Task: estimate the r²SCAN result for BaGeSi3O9 (space group P-6c2).
Answer: energy of formation -2.87 eV per atom

Q: What does r²SCAN give for Ag4TeO5 (space group C2/c)?
A: The energy of formation is -0.54 eV per atom.

Q: What does r²SCAN give for LaRhCu (space group Pnma)?
A: The energy of formation is -0.48 eV per atom.

Q: What does HSE give for Li3BS3 (space group Pnma)?
A: The energy of formation is -1.14 eV per atom.

Q: What does r²SCAN give for Hf2ZrN4 (space group Pnma)?
A: The energy of formation is -1.80 eV per atom.

Q: What does r2SCAN+rVV10 give for pyrochlore Y2Ti2O7 (no spin)?
A: The energy of formation is -3.71 eV per atom.
As measured, Y2Ti2O7 (Fd-3m) has a formation enthalpy of -3870 kJ/mol (powder, 298.15 K, oxide melt solution calorimetry).

Task: estimate the HSE result for ordered Ga0.5Al0.5N (space group Pmc21).
Answer: energy of formation -1.03 eV per atom

Task: estimate the r²SCAN result for Ge3Sb4O12 (space group I-43d).
Answer: energy of formation -1.59 eV per atom

Task: estimate the r²SCAN result for Cu2MgO4 (space group I41/amd).
Answer: energy of formation -1.25 eV per atom

Task: estimate the r²SCAN result for Tb4Mg2Pd4H (space group Amm2) (no spin).
Answer: energy of formation -0.75 eV per atom

Task: estimate the r2SCAN+rVV10 result for AgBi4S7 (space group Cm).
Answer: energy of formation -0.35 eV per atom

Task: estimate the r²SCAN result for K2MgS2 (space group Ibam).
Answer: energy of formation -1.52 eV per atom